First-principles data

GFN1-xTB (tight binding) run on hexagonal-diamond germanium (space group P63/mmc, no. 194), (10-10) plane strained biaxially by -1.6% finished: average volume per atom = 24 Å³/atom; vs lab value: unstrained Ge (Fd-3m): volume = 22.63 Å³/atom (diffraction)
DFT-PBEsol run on Hf3SiO8 (space group Cmmm, no. 65) finished: average volume per atom = 10 Å³/atom
DFT (r2SCAN) run on hexagonal lanthanum sesquioxide, 3 GPa finished: average volume per atom = 16 Å³/atom; vs lab value: La2O3 (Ia-3) at ambient pressure: volume = 18.62 Å³/atom (diffraction)
PET-OMAD-S (machine-learned potential) run on Rb2Mg8YLuSb8 (space group C2/m, no. 12), (001) plane strained biaxially by +2% finished: average volume per atom = 30 Å³/atom
DFT (r2SCAN) run on dicopper sulfide (space group Pn-3m, no. 224) finished: average volume per atom = 20 Å³/atom; vs lab value: Cu2S (P43212): volume = 15.02 Å³/atom (diffraction)
DFT (r2SCAN) run on ordered PtSn0.5Si0.5 (space group Pmn21, no. 31), (001) plane strained biaxially by -1% finished: average volume per atom = 17 Å³/atom
DFT-PBE run on vanadium(IV) oxide(B) (space group C2/m, no. 12), (001) plane strained biaxially by -0.8% finished: average volume per atom = 11 Å³/atom; vs lab value: unstrained VO2 (C2/m): volume = 11.42 Å³/atom (diffraction)
MACE-MPA-0 (machine-learned potential) run on ZrTaN2 (space group P-3m1, no. 164) finished: average volume per atom = 12 Å³/atom
r²SCAN+D3(BJ) run on NbW2MoSe8 (space group Pmm2, no. 25), (010) plane strained biaxially by -0.75% finished: average volume per atom = 21 Å³/atom
DFT-PBEsol run on ordered Cd0.5Zn0.5S (space group P3m1, no. 156) finished: average volume per atom = 22 Å³/atom
CHGNet 0.3.0+D3(BJ) (machine-learned potential) run on PbZnI4 (space group P3m1), +2.4% biaxial strain in the (0001) plane finished: average volume per atom = 37 Å³/atom
DFT (LDA) run on CuZnAlP2 (space group Pmmm, no. 47) finished: average volume per atom = 17 Å³/atom
DFT-PBEsol run on ZrSiO4 (space group F-43m) finished: average volume per atom = 23 Å³/atom; vs lab value: ZrSiO4 (I41/amd): volume = 10.91 Å³/atom (diffraction)
DFT (r2SCAN) run on Co2NiSi6 (space group P-3m1, no. 164), 8 GPa finished: average volume per atom = 12 Å³/atom
PET-OMat-S (machine-learned potential) run on MnCo8Ni (space group P3m1, no. 156) finished: average volume per atom = 11 Å³/atom
SevenNet-0+D3(BJ) (machine-learned potential) run on ferroelectric LiNbO3 (space group R3c), at 3 GPa finished: average volume per atom = 10 Å³/atom; vs lab value: LiNbO3 (R3c) at ambient pressure: volume = 10.55 Å³/atom (diffraction)
PET-OMAD-S+D3(BJ) (machine-learned potential) run on SnGeSb4Te8 (space group Cm, no. 8), (100) plane strained biaxially by -1% finished: average volume per atom = 29 Å³/atom
CHGNet 0.3.0 (machine-learned potential) run on GeTe (space group P63/mmc) finished: average volume per atom = 27 Å³/atom; vs lab value: GeTe (Fm-3m): volume = 27.16 Å³/atom (diffraction)
PBE+D3(BJ) run on arsenious sulfide (space group C2/m, no. 12) finished: average volume per atom = 20 Å³/atom; vs lab value: As2S3 (P21/c): volume = 23.38 Å³/atom (diffraction)
DFT-PBE run on Lu4AlNbO10 (space group Cc, no. 9), (100) plane strained biaxially by -3.6% finished: average volume per atom = 14 Å³/atom
DFT-PBE run on MnFeNi6 (space group P4/mmm) finished: average volume per atom = 11 Å³/atom
PBE+D3 run on In2SeS (space group P-3m1) finished: average volume per atom = 29 Å³/atom
DFT (LDA) run on marshite (copper monoiodide) finished: average volume per atom = 26 Å³/atom; vs lab value: volume = 29.08 Å³/atom (diffraction)
DFT-PBE run on ordered CdS0.75Se0.25 (space group P3m1, no. 156) finished: average volume per atom = 27 Å³/atom